Calculated properties

According to DFT-PBEsol, Zr3TiPb2O4 (Amm2) has a magnetization M of 0.07 μ_B/atom.
At the DFT-PBEsol level, Hf2TiN (Immm) shows a bulk modulus of 165 GPa.
At the DFT-PBEsol level, BaSr2Ga (P4/mmm) shows a θD^el of 163.0 K.
According to optPBE-vdW, AsP3 (P-3m1) has an atomic volume of 23.8 A^3/atom.
At the BLYP level, Ta4WCr (P4/mmm) shows an electronic DOS in a window of about ±0.2 eV centered on the Fermi energy of 1.073 states/eV per atom.
According to MACE-MPA-0+D3(BJ) (machine-learned potential), Cd2Zn3Se3Te2 (R3m) has an E_f of -0.49 eV atom⁻¹.
According to DFT-r2SCAN, SrPtAuZn (R3m) (lattice parameters set to SrPtCuZn values) (remark: doubtful) has a Fermi-surface average of vF of 7.351 10⁵ m/s.
According to HISS, LaPtIn3 (I4mm) has an atomic volume of 24.7 A^3/atom.
At the DFT-PBEsol level, La8AgAuAl2 (I4/mmm) shows an E_f of -0.26 eV atom⁻¹.
At the DFT-HSE06 level, VCr3B2 (Fmm2) (+1.6% uniaxial strain along [001], other dimensions held) shows an electronic DOS in a window of about ±0.2 eV centered on the Fermi energy of 0.479 states/eV per atom, a ΔE vs. the undeformed cell of 4.489 meV atom⁻¹ and an applied uniaxial stress (σ > 0 for tension) of 9.093 GPa.
According to GW (G₀W₀@PBE), ZrSSe (P21/m) has a calculated E_gap of 1.34 eV. Experiment gives ZrSSe (alloy, P-3m1) a band gap of 1.32 eV (optical absorption).
According to DFT-PBEsol, Mg2PtGaO6 (R3) has an atomic volume of 10.2 A^3/atom.
At the DFT-r2SCAN level, ZnB2SiO6 (R-3) (remark: doubtful) shows a mh* (harmonic average over directions) of 2.791 m0.
According to DFT-r2SCAN, MoN (P63/mmc) (+2.4% biaxial strain in the (11-20) plane) has an electronic DOS in a window of about ±0.2 eV centered on the Fermi energy of 0.375 states/eV per atom, a ΔE vs. the undeformed cell of 27.14 meV atom⁻¹ and an average in-plane stress (tensile positive) of 17.42 GPa.
According to DFT-r2SCAN, Mg7Sn (P-6m2) has an E_f of -0.04 eV atom⁻¹.
According to DFT-PBEsol, Nb3Se2 (R-3m) has an atomic volume of 18.1 A^3/atom.
According to PBEsol+DMFT, LiIn3Mn4Sn4 (I4mm) has a max. long-lived d moment (PM state) of 3.429 μB and a largest equal-time local magnetic moment of any d shell of 3.589 μB.
At the DFT-PBEsol level, In2Al5As7 (R3m) shows a c13 of 36.29 GPa, a c33 of 129.7 GPa, a c44 of 30.65 GPa, a polycrystalline Poisson's ratio ν (Hill average) of 0.277, an empirical-model Hv of 5.287 GPa and a longitudinal wave speed cL in a polycrystal of 5.111 km s⁻¹.
According to rVV10, PbO (lead(II) oxide) (I4/m) (applied [100]–[001] shear of +3.6%) has a calculated E_gap of 0.97 eV. Experimentally, unstrained PbO (phase not stated) has a band gap of 1.9 eV (298 K).
According to PET-MAD-S 1.6 (machine-learned potential), CsPN2 (Fd-3m) has a lowest optical phonon frequency at Γ (imaginary shown as negative) of 160.9 cm⁻¹.
According to WC, TaNbAs2O10 (Amm2) has an atomic volume of 14.9 A^3/atom.
According to DFT-r2SCAN, Mg3STe2 (Imm2) has a lowest optical phonon frequency at Γ (imaginary shown as negative) of 56.84 cm⁻¹.
According to PET-OMat-S (machine-learned potential), CaCdZn2Te4 (P-4m2) has a lowest optical phonon frequency at Γ (imaginary shown as negative) of 24.73 cm⁻¹.
At the r2SCAN+D3(BJ) level, Ti2HgCl4 (C2/m) shows a lowest optical phonon frequency at Γ (imaginary shown as negative) of 11.29 cm⁻¹.